DFT results

Compound & Symmetry & Case & Method & Remark & Result & measured \\
\hline
AgScGeO₄ & I4̄, No. 82 & at the lattice parameters of AgAlGeO₄ & HSE & - & calculated VBM–CBM gap 3.3 eV & - \\
Zr₄PtGe & I422, No. 97 & - & r²SCAN & - & ρ0λ along c 15.52 10⁻¹⁶ Ω m² & - \\
Ta₃As & Pm3̄n, No. 223 & - & HSEsol & without LO-TO splitting & top zone-centre optical mode 246 cm^-1 & - \\
GeSiCSn & Cc, No. 9 & P = 5 GPa & PET-MAD-S 1.6+D3(BJ) (machine-learned potential) & without LO-TO splitting & top zone-centre optical mode 767 cm^-1 & - \\
SiO₂ & R32, No. 155 & - & SevenNet-0 (machine-learned potential) & - & mean atomic volume 16 A^3/atom & SiO2 (P3221): volume = 12.55 Å³/atom (diffraction) \\
LuCoC2 & Amm2 & - & N12 & - & mean atomic volume 11 A^3/atom & - \\
NiGe & P213 & - & HSE & - & formation energy per atom -0.2 eV atom⁻¹ & - \\
InSbO4 & P21/c & - & r²SCAN+D3(BJ) & - & mean atomic volume 12 A^3/atom & - \\
Ca₂Rh & Fm3̄m, No. 225 & - & DFT-LDA & - & mean atomic volume 25 A^3/atom & - \\
BTe & R3m & - & GW (G₀W₀@r²SCAN) & - & calculated Eg^dir 3.406 eV & - \\
HgZnTe₂ & I4̄2d, No. 122 & P = 4.5 GPa & Stillinger-Weber (force field) & without LO-TO splitting & top zone-centre optical mode 284 cm^-1 & - \\
CsH & P6₃/mmc, No. 194 & - & GGA-PBEsol & without LO-TO splitting & top zone-centre optical mode 725 cm^-1 & - \\